At the DFT-PBE level, the (10-10) surface plane of Cu2Al3 (P-3m1, No. 164) (3.6 Å thick) shows an electron work function of 4.32 eV. According to PBE+D3(BJ), a nanosheet of ZrTaSnS6 (Cm, No. 8) (1-layer slab) has an E_f of -0.97 eV atom⁻¹. At the HSE06@PBE level, wurtzite BN shows a calculated smallest valence-to-conduction band gap at the same k-point of 9.993 eV. In experiments on BN (hexagonal (layered), P63/mmc), the smallest direct gap is 6.42 eV (film, 300 K, photocurrent excitation spectroscopy). At the DFT-r2SCAN level, chalcopyrite CdGeAs2 shows a GH of 31.02 GPa, a Young's modulus E in the Hill approximation of 79.65 GPa, an elastic constant C11 of 92.51 GPa, an elastic constant C12 of 46.19 GPa, an elastic constant C13 of 48.62 GPa and an elastic constant C33 of 81.62 GPa. As measured, CdGeAs2 (I-42d) has a shear modulus of 28 GPa, a Young's modulus of 74 GPa, a C11 of 94.5 GPa (chalcopyrite, single crystal, 290 K, ultrasonic wave velocity), a C12 of 59.6 GPa (tetragonal, single crystal, 298 K), a C13 of 59.7 GPa (tetragonal, single crystal, 298 K) and a C33 of 86.6 GPa (single crystal).